First-principles data

Task: estimate the DFT (r2SCAN) result for a (010)-oriented surface of barium platinum sulfide (Ba6PtS5) [No. 12] (slab thickness = 20.1 Å).
Answer: surface energy σ 0.7 J m-2

Q: What does DD-r²SCANH give for BiNbO4 [P-1]?
A: The calculated largest gap near EF is 4.290 eV and the calculated occupied-unoccupied gap is 4.290 eV.
In the lab, BiNbO4 (P-1) shows a band gap of 3.36 eV (powder, diffuse reflectance).